First-principles data

At the HSE12s level, Hf2ZrSiC4 (11-20) in P3m1, trigonal (8.7-Å-thick slab) shows an E_vac − E_VBM of 3.84 eV.

According to PBEsol, YIn2Sc3Pd6 in Immm, orthorhombic has an average DOS within approximately ±0.4 eV of the Fermi level of 0.560 states/eV per atom, a G_Hill of 35.72 GPa, a VRH-averaged elastic modulus E of 97.80 GPa, a maximum phonon frequency at Γ (simulation cell) of 255.5 1/cm, a Poisson's ratio from the Hill-averaged bulk and shear moduli of 0.369 and a v_L (polycrystal) of 4.494 km s⁻¹.

According to MS-B86bl, VH4O2ICl in Cm, monoclinic (remark: not the ground state; doubtful: it relaxed to a cell whose proportions differ from the given one's by over 8%) has a m_h* (harmonic average over directions) of 4.777 mₑ, a maximum local spin moment of 2.681 μB and an excess enthalpy over a mechanical mixture of C2/m VH4O2Cl2 and C2/m VH4O2I2 of 17.51 meV per atom.

According to PBEsol, CmCl3 (0001) in P63/m, hexagonal (4.1-Å-thick slab) has a total magnetic moment per atom of 1.75 μB per atom.

At the PBEsol level, CaNi4Ge6 in I-42m, tetragonal shows a mean atomic volume of 15.4 Å3/atom.

At the PBEsol level, a neutral nickel vacancy defect in NbCoNiAl in F-43m, cubic (32 atoms/cell) shows an average DOS within approximately ±0.4 eV of the Fermi level of 0.872 states/eV per atom, a DOS spin polarization near E_F of -15.65 %, a net spin magnetisation per cell of 6.25 μB and a maximum local spin moment of 0.853 μB.

According to r²SCAN, the (11-20) surface of InAl3N2As2 in P3m1 (5.5 Å film) (remark: doubtful: it includes the strain energy of another functional's geometry) has a γ_surf of 0.69 J m-2.

According to r²SCAN, Au2Ag7InSn2 in P3m1, trigonal has an average DOS within approximately ±0.4 eV of the Fermi level of 0.294 states/eV per atom.

At the MS-PBEl level, Al5B20CN24 in P1, triclinic shows a calculated largest energy gap near the Fermi level of 2.773 eV and a calculated occupied-unoccupied gap of 0.603 eV.

At the r²SCAN level, HfPtZn in P-62m shows an average DOS within approximately ±0.4 eV of the Fermi level of 0.553 states/eV per atom.

According to LDA, hafnium replacing calcium (14-fold site) in SrCa8Mg4 in C2/m, monoclinic (site fraction 1/16) has an average DOS within approximately ±0.4 eV of the Fermi level of 1.140 states/eV per atom.

At the HISS level, CoCu2Al2 (110) in I4mm, tetragonal (4.2-Å-thick slab) (remark: doubtful: it includes the strain energy of another functional's geometry) shows a γ_surf of 1.06 J m-2.

According to PBEsol, BaAuFeF6 in C2, monoclinic (remark: doubtful: two programs disagree under PBEsol) has a maximum local spin moment of 4.101 μB.

At the HSE06 level, copper replacing magnesium in barium magnesium tetrafluoride in Cmc21, orthorhombic (site fraction 1/4) shows a calculated largest energy gap near the Fermi level of 4.887 eV, a calculated occupied-unoccupied gap of 4.887 eV, a net spin magnetisation per cell of 1 μB and a maximum local spin moment of 0.843 μB. In experiments on undoped BaMgF4 (Cmc21), the optical gap is 9.5 eV (absorption onset from transmission and excitation spectra).

According to r²SCAN, silver replacing indium in A15 Nb3In (site fraction 1/8) has a unit cell dimension a of 5.296 Å, a ⟨d⟩ from the doped site to its 12 NNs of 2.950 Å and a change in average atomic volume of -0.569 %.

According to r²SCAN, CoVO4 in C2/m, monoclinic has a unit cell dimension a of 11.61 Å, a lattice constant b of 3.658 Å, a unit-cell parameter c of 6.260 Å, a crystallographic density D_x of 4.566 g/cc, a mean nearest-neighbour (NN) spacing of 1.762 Å and a β (conventional cell) of 107.9 deg.

At the MACE-MPA-0 (machine-learned potential) level, LiZnPO4 in I-4 shows a mean atomic volume of 12.5 Å3/atom. In the lab, LiZnPO4 (Cc) shows a volume of 11.97 Å³/atom (diffraction).

At the r²SCAN level, Ti2NbAl9 (001) in Immm, orthorhombic (11.5-Å-thick slab) shows a calculated band gap of 0.00 eV.

According to MS1, a neutral Rh vacancy (site 1 of 4) in Rh8Pt3 in C2/m (33-atom cell) has an average DOS within approximately ±0.4 eV of the Fermi level of 1.316 states/eV per atom.

At the HSE06 level, PbB2ZrO6 in R-3 shows a calculated largest energy gap near the Fermi level of 5.440 eV and a calculated occupied-unoccupied gap of 5.440 eV.

At the vdW-DF2 level, CdHg2Se2Te in Cmc21, orthorhombic (remark: doubtful: it includes the strain energy of another functional's geometry) shows a formation enthalpy of -0.09 eV/atom.

At the r²SCAN level, a neutral P vacancy in LiNi2P2 in I4/mmm (25-atom cell) shows an average displacement of first-nearest-neighbor atoms away from the defect site of 0.048 Å and a largest displacement of a host atom of 0.135 Å.

According to vdW-DF-C09, a neutral interstitial hydrogen atom in Zr5Pb3 in P63/mcm, hexagonal (supercell size: 32 atoms, chemical potential limit: Pb-rich) (remark: doubtful: it includes the strain energy of another functional's geometry) has a formation enthalpy of -0.61 eV.

At the r²SCAN level, RbAlS2 in Ama2 shows a mean atomic volume of 31.7 Å3/atom.

At the MACE-MPA-0 (machine-learned potential) level, a neutral phosphorus vacancy defect in ZrFe4P2 in P42/mnm, tetragonal (28-site supercell, all Δμ = 0 relative to the elemental phases) shows a formation enthalpy of 3.49 eV.

At the PET-OMat-S+D3(BJ) (machine-learned potential) level, VSe2N3Cl2 in P-1, triclinic shows a mean atomic volume of 19.0 Å3/atom.

According to PBEsol, copper replacing platinum (14-fold site) in Fe3Co3Pt2Ni2 in Pm, monoclinic (site fraction 1/6) has a unit cell dimension a of 6.340 Å, a lattice constant b of 2.702 Å, a unit-cell parameter c of 6.823 Å, a ⟨d⟩ from the doped site to its 14 NNs of 2.691 Å and a change in average atomic volume of -1.006 %.

According to HSE06+D3(BJ), rhenium replacing titanium in 1T-titanium(IV) sulfide (site fraction 1/9) has a calculated occupied-unoccupied gap of 0.000 eV.

At the r2SCAN+rVV10 level, cadmium replacing copper in dicopper trioxide in Fdd2, orthorhombic (site fraction 1/12) shows a ΔE_sub of 0.08 eV.

At the WC level, the (001) surface of PoSe3 in Im-3m (8.8 Å film) (remark: doubtful: it includes the strain energy of another functional's geometry) shows a γ_surf of 0.27 J m-2.

According to PET-OMat-S (machine-learned potential), a neutral molybdenum vacancy defect (site 1 of 3) in NbW6Mo5 in Immm, orthorhombic (24-site supercell, all Δμ = 0 relative to the elemental phases) has a formation enthalpy of 3.82 eV.

At the SevenNet-0 (machine-learned potential) level, strontium replacing scandium (site 1 of 2) in C-type scandium(III) oxide (site fraction 1/16) shows a ΔE_sub of 3.75 eV.